Compound; Space group; Case; experiment; Theory; Remark; Result
InGaAs2; #26; (010)-oriented surface, 21.6 Å slab; -; r2SCAN meta-GGA; -; CBM depth below vacuum 4.26 eV
Sr2Ag3ZnAl4; #21; silver-site magnesium (MgAg) (4-fold site), on 1 of 9 sublattice sites; -; PET-OMat-S (machine-learned potential); -; ΔE_sub 0.36 eV
Sn3S4Se2; #12; nanosheet, 1 monolayer; -; SevenNet-l3i5+D3(BJ) (machine-learned potential); -; ΔEf -0.40 eV/atom
SrRh2O6; #162; (11-20)-oriented surface, 5.2 Å slab; -; r2SCAN meta-GGA; -; largest on-site spin moment 0.000 μ_B
Si4CGe3; #121; (100)-oriented surface, 7.9 Å slab; -; HSE06 hybrid DFT; -; CBM depth below vacuum 4.74 eV
In3GaAl4Sb8; #6; neutral antimony on the indium site (SbIn) (site 2 of 3), 32-atom cell, chemical potentials of the pure elements; -; GGA-PBEsol; doubtful; defect formation energy 1.34 eV
Mg2Sc2Ag3Zn; #115; magnesium-site cadmium (CdMg), with 12.5% cadmium; -; HSEsol; -; density of states N(E) averaged over approximately EF ± 0.4 eV 0.466 states/eV per atom
MgZr; #129; (110)-oriented surface, 10.8 Å slab; -; r2SCAN meta-GGA; -; density of states N(E) averaged over approximately EF ± 0.2 eV 1.041 states/eV per atom
RuN2; Pnnm; Cl substituting for N, 1 in 16; -; rMGGAC; -; density of states N(E) averaged over approximately EF ± 0.4 eV 0.356 states/eV per atom
β-lutetium pyrosilicate; -; lutetium-site rhodium (RhLu), on 1 of 6 sublattice sites; undoped Lu2Si2O7 (C2/m): optical gap 7.15 eV (10 K, exciton peak in synchrotron VUV luminescence excitation); HSE06 hybrid DFT; -; "theoretical largest gap near EF 4.157 eV; theoretical E_gap (HOMO-LUMO) 4.157 eV"
TaWN; #157; -; -; optB88-vdW; -; density of states N(E) averaged over approximately EF ± 0.4 eV 0.475 states/eV per atom
Ca6Mg5Al; Immm; -; -; r2SCAN meta-GGA; -; density of states N(E) averaged over approximately EF ± 0.4 eV 0.691 states/eV per atom
Zr3TiPd12; #164; -; -; optB88-vdW; doubtful: it includes the strain energy of another functional's geometry; formation energy referenced to the P63/mmc phases of TiPd3 and ZrPd3 7.072 meV atom⁻¹
tellurium; #221; -; Te (P3121): volume 34.00 Å³/atom (diffraction); r2SCAN meta-GGA; -; V/N 32.5 Å³ per atom
LiCaUF8; #82; neutral fluorine vacancy (VF) (3-fold site), 33-atom supercell; -; GGA-PBEsol; doubtful: the result may have an error that comes from the set-up or the analysis; mean radial shift ⟨Δr⟩ of the defect's first neighbours (negative if inward) 0.758 Å
Y2GaSi2; #127; gallium-site zinc (ZnGa), on 1 of 6 sublattice sites; -; MS-PBEl; -; density of states N(E) averaged over approximately EF ± 0.4 eV 0.344 states/eV per atom
Au4CuGa2; #55; -; -; GGA-PBEsol; -; density of states N(E) averaged over approximately EF ± 0.4 eV 0.308 states/eV per atom
YCu3Ga2; #191; -; -; GGA-PBEsol; -; density of states N(E) averaged over approximately EF ± 0.4 eV 0.469 states/eV per atom
RhPt3; #166; (11-20)-oriented surface, 5.5 Å slab; -; GGA-PBEsol; -; surface energy 2.44 J/m²
KNa2VO4; #121; sodium-site cesium (Cs_Na), on 1 of 8 sublattice sites; -; HSE06 hybrid DFT; -; ΔE_sub 0.81 eV
MgNiSi; #62; -; -; MACE-MPA-0 (machine-learned potential); -; V/N 14.3 Å³ per atom
NbW4Mo; #156; (11-20)-oriented surface, 4.5 Å slab; -; GGA-PBEsol; -; theoretical bandgap energy 0.00 eV
Zr3Ti2Zn; -; (110)-oriented slab, ~9 Å thick; -; GGA-PBEsol; -; "unit-cell edge length a 4.299 Å; b lattice parameter 12.35 Å; ⟨dNN⟩ 2.838 Å; thickness excluding van der Waals radii 6.488 Å"
ZnN6; #5; zinc-site bismuth (BiZn), on 1 of 6 sublattice sites; -; AM05; -; "M_tot per cell 0.999 μ_B; largest on-site spin moment 0.511 μ_B"